DFT results

At the DFT (PBEsol) level, Pb3Ge2S5 [R-3m] shows a density of 6.729 g/cm³, a mean distance to the nearest neighbour of 2.800 Å, a lattice constant a of 3.997 Å, a lattice constant c of 49.60 Å and a mean distance from the S site to its 6 nearest neighbours of 2.843 Å.
At the DFT (PBE) level, AgZn [Pm-3m] (on the lattice of AgCd) shows a calculated band gap of 0.00 eV. Experimentally, unstrained AgZn (phase not stated) has a band gap of 0 eV (metallic, no gap).
According to RPBE, Ba2MnMoO6 [Fm-3m] (+4.5% biaxial strain in the (001) plane, other dimensions held) has a largest spin moment on one atom of 4.316 μB. In experiments on unstrained Ba2MnMoO6 (cubic rock-salt-ordered double perovskite, Fm-3m), the ordered moment is 4.04 μB (powder, for Mn, neutron diffraction).
At the r2SCAN meta-GGA level, YPtSb [F-43m] shows a density of 9.438 g/cm³, a mean distance to the nearest neighbour of 2.851 Å, a lattice constant a of 6.585 Å and a mean distance from the Pt site to its 8 nearest neighbours of 2.851 Å. When it is measured, a = 6.538 Å (polycrystal, powder X-ray diffraction at room temperature).